First-principles data

compound; symmetry; system; method; remark; theoretical Eg [eV]; experimental value
Ga3BP4; Amm2; -; HSE; -; 1.56; -
CGe6Si; R3m; [0001] axis strained uniaxially by -1%; HISS; -; 0.00; -
Ag2Au2O4PbSn; C2; +1% biaxial strain in (001), no Poisson relaxation; DD-r2SCANH; -; 1.84; -
Br5InK2; C2; -; rMS-RPBEl; -; 3.16; -
S2TeZn3; I-4m2; [001] axis strained uniaxially by -1%; HSE; -; 2.23; -
InO3Sb; Pna21; -; HSE; -; 3.58; -
HgN2; C2/m; -; HSE; -; 1.65; -
Cu3Ta4; P6/mmm; -; HSE; -; 0.00; -
Lu3CuAg2O6; C2/m; -; HSE; -; 3.44; -
PtPdIn; C2/m; +3.6% shear strain between [010] and [001]; HSE; -; 0.00; -
RhV8; I4/mmm; -; GGA-PBEsol; -; 0.00; -
PSrZn; C2/m; -; HSE; -; 1.03; -
AsNO; P32; -; HSE; -; 3.89; -
Mg2STe; I-42d; at 3 GPa; LDA; -; 2.51; -
MgSSeSn; C2/m; -; HSE; -; 1.52; -
CrFeNi3Pd; R3m; -; GGA-PBEsol; not the ground state; 0.00; -
YLuNb2O8; I-4; -; LDA; -; 3.90; -
Br5Cs4Tl; I4; -; r²SCAN; -; 4.33; -
AlBi2Ga2P; I-4m2; -; r²SCAN; -; 0.00; -
strontium pyroantimonate weberite; -; biaxially strained by -1.6% in the (001) plane; GGA-PBEsol; -; 1.76; unstrained Sr2Sb2O7 (Imma): band gap 3.86 eV (powder, UV-vis diffuse reflectance)
B2GaIn3P6; P3m1; constrained to the In3GaB2As6 lattice; LDA; -; 0.00; -
PbCd2Hg2Se5; I-4m2; -; HSE; -; 0.90; -
Cd3S2Te3Zn2; Imm2; -; HSE; -; 1.40; -
BiCa3H3Sb2Zn3; R3; -; DD-RSH-CAM; -; 1.48; -
CrN3Sc2; I4/mmm; constrained to the Sc2TiN3 lattice; HSE; doubtful; 0.70; -
scandium aluminate (ScAlO3); Pmc21; constrained to the YAlO3 lattice; evGW@r2SCAN; -; 6.94; -
Cu2Ta; I4/mmm; -; LDA; -; 0.00; -
PbZnSn2Se4; Pmmm; -; HSE; -; 0.00; -
As2CdMgRb2; P-4m2; -; HSEsol; -; 1.05; -
Al2Ni3Ti; P4/mmm; -; r²SCAN; -; 0.00; -
Ga2NP; P3m1; -; HISS; -; 0.00; -
AlCd3O6Sc; R3m; at 16 GPa; r2SCANh; -; 1.75; -